First-principles data

formula & symmetry & case & theory & remark & result & measured \\
\hline
moganite (SiO2) & C2/c & (001) surface, 13.7 Å film & HSE06@PBE & - & theoretical electronic band gap 4.03 eV & bulk SiO2 (phase not stated): band gap 8.8 eV (approximate value) \\
orthorhombic Co$_4$Ni$_2$PtCu$_5$ & Pmm2 & - & PET-OMat-S (machine-learned potential) & - & bulk modulus B$_0$ 177 GPa & - \\
wurtzite aluminium phosphide (10$\bar{1}$0) & P6$_3$mc & 6.7 Å film & MS2 & doubtful: it includes the strain energy of another functional's geometry & surface energy per unit area 0.92 J/m² & - \\
GaAl2 & C2/m & (100) surface, 21.1 Å film & rSCAN & - & electron work function 4.19 eV & - \\
L11 NiCu & R-3m & (10-10) surface, 5.1 Å film & PBE & - & surface energy per unit area 1.92 J/m² & - \\
tetragonal zinc sulphate (ZnSO$_4$) & I$\bar{4}$ & - & PBE & - & a-axis length 5.018 Å; unit cell dimension c 7.576 Å; ρ$_{calc}$ 2.811 g cm⁻³; mean NN distance 1.575 Å; smallest interatomic separation 1.497 Å & ZnSO4 (orthorhombic, Pnma): density 3.8 g/cm³ (298 K) \\
monoclinic Hf$_2$ZrS$_6$ & C2/m & - & vdW-DF-cx & doubtful & electron effective mass m* 0.56 m_0 & - \\
Heusler MnCo$_2$Si & Fm$\bar{3}$m & - & PBEsol & - & a-axis length 5.559 Å & a = 5.654 Å (L2_1 Heusler) \\
monoclinic Nb$_4$FeSe$_8$ & C2/m & - & PET-OMat-S (machine-learned potential) & doubtful: it includes the strain energy of another functional's geometry & enthalpy of formation -0.75 eV per atom & - \\
orthorhombic NiPtAl$_{14}$ & Cmmm & - & EAM (force field) & - & arithmetic mean of the Voigt and Reuss shear moduli 36.89 GPa; E$_{VRH}$ 95.22 GPa; ω$_{max}$(Γ) of the simulation cell 325.1 1/cm; ΔH$_{mix}$ relative to NiAl$_7$ (C2/m) and PtAl$_7$ (C2/m) 4.434 meV per atom & - \\
delafossite PdCoO$_2$ (11$\bar{2}$0) & R$\bar{3}$m & 8.6 Å film & MACE-MPA-0 (machine-learned potential) & - & surface energy per unit area 0.92 J/m² & - \\
rhombohedral antimony arsenide (SbAs) & R3m & neutral vacant arsenic site ($\mathrm{Va_{As}}$), 32-atom cell & r2SCAN & - & mean radial displacement of the defect's first coordination shell (positive outward) -0.116 Å; greatest distance moved by any host atom 0.116 Å & - \\
Cs2PtBr6 & - & (110) film, about 8 Å thick (on the ordered crystal's own axes) & HSE06@PBE & - & ionization potential (IP) 7.23 eV & - \\
wurtzite AlN & P63mc & Mg substituting for Al, 1 in 18 & r2SCAN & - & M$_{tot}$ per cell 0.946 μB; maximum local spin moment 0.194 μB & - \\
3R-niobium disulphide & R3m & - & PBE+D3(BJ) & - & density of states within about 0.2 eV of the Fermi energy 0.858 states/eV per atom; average electron speed at the Fermi level 2.486 10⁵ m/s & - \\
orthorhombic PbFCl & Pmmn & neutral vacant chlorine site ($\mathrm{Va_{Cl}}$), under -2% of biaxial strain in the (100) plane, 24-atom cell & LDA & - & M$_{tot}$ per cell 0.973 μB; maximum local spin moment 0.089 μB & - \\